{"formula": "SrSiF₆ (strontium hexafluorosilicate)", "sg": "Fm3̄m", "xc": "DD-PBE0", "calculated band gap [eV]": 13.81}
{"formula": "V2Ni", "sg": "Fmmm", "case": "+2% biaxial strain in the (010) plane", "xc": "r2SCAN-L", "calculated band gap [eV]": 0.00}
{"formula": "PdIrO₄", "sg": "Cmmm", "xc": "DFT-HSE06", "calculated band gap [eV]": 0.00}
{"formula": "CdZnMg₄Se₆", "sg": "C2/m", "xc": "DFT-HSE06", "calculated band gap [eV]": 1.65}
{"formula": "LuNaTe₂", "sg": "R3̄m", "xc": "DFT-HSE06", "calculated band gap [eV]": 1.96}
{"formula": "SnMgCl₆", "sg": "R3̄", "xc": "HISS", "calculated band gap [eV]": 4.28}
{"formula": "Sn₅SiO₁₂", "sg": "Cm", "xc": "GW (G₀W₀@r2SCAN)", "calculated band gap [eV]": 3.70}
{"formula": "CuLaGe", "sg": "P6̄m2", "xc": "DFT-HSE06", "calculated band gap [eV]": 0.00}
{"formula": "InSe (indium monoselenide)", "sg": "Pnnm", "xc": "DD-RSH-CAM", "calculated band gap [eV]": 1.55, "experiment": "InSe (phase not stated): band gap = 1.3 eV (300 K)"}
{"formula": "B2Cl3I3", "sg": "Pm", "xc": "HSE06+D3", "calculated band gap [eV]": 4.12}
{"formula": "ordered Sc₀.₅In₀.₅N", "sg": "R3m", "xc": "vdW-DF-cx", "calculated band gap [eV]": 1.33}
{"formula": "Rh2O3(II)-type gallium oxide", "xc": "DFT (LDA)", "calculated band gap [eV]": 2.47, "experiment": "Ga2O3 (β, C2/m): band gap = 4.85 eV (approximate)"}
{"formula": "In₂LaRbCl₆", "sg": "R3", "case": "+0.8% biaxial strain in the (10-10) plane", "xc": "r2SCANh", "calculated band gap [eV]": 4.48}
{"formula": "ordered Ga₀.₂Al₀.₈As₀.₈Sb₀.₂", "sg": "Imm2", "case": "on the lattice of InAl4As4Sb", "xc": "TASK", "calculated band gap [eV]": 2.00}
{"formula": "TlPbRbBr₆", "sg": "P312", "case": "-0.75% biaxial strain in the (11-20) plane", "xc": "GW (G₀W₀@r2SCAN)", "calculated band gap [eV]": 3.36}
{"formula": "WNi4", "sg": "I4/m", "xc": "HISS", "calculated band gap [eV]": 0.00}
{"formula": "Be2Mg2OTe3", "sg": "P-4m2", "xc": "DFT-HSE06", "calculated band gap [eV]": 1.84}
{"formula": "Pt3Ag", "sg": "Cmmm", "xc": "BEEF-vdW", "calculated band gap [eV]": 0.00}
{"formula": "Ru₂CaP₂", "sg": "I4/mmm", "case": "on the lattice of YbRu2P2", "xc": "DFT-HSE06", "calculated band gap [eV]": 0.00}
{"formula": "SnRb₂H₆", "sg": "Fm3̄m", "case": "on the lattice of K2SnH6", "xc": "r2SCAN+SOC", "calculated band gap [eV]": 1.88}
{"formula": "ordered Mg₀.₂₅Zn₀.₇₅Te", "sg": "P4̄3m", "case": "-3% biaxial strain in the (110) plane", "xc": "TASK", "calculated band gap [eV]": 2.58, "experiment": "unstrained Mg0.25Zn0.75Te (alloy, F-43m): band gap = 2.4 eV (UV-vis-NIR transmittance)"}
{"formula": "AuBa₂", "sg": "P3̄m1", "case": "+4.5% shear strain between [11-20] and [0001]", "xc": "DFT-HSE06", "calculated band gap [eV]": 0.00}
{"formula": "TlCoCl₃ (thallium cobalt trichloride)", "sg": "P6₃/mmc", "case": "-2.4% biaxial strain in the (10-10) plane, other dimensions held", "xc": "DFT-HSE06", "remark": "doubtful", "calculated band gap [eV]": 2.95}
{"formula": "Cd₃Ca₂Se₄Te", "sg": "Cm", "xc": "MS-PBEl", "calculated band gap [eV]": 0.83}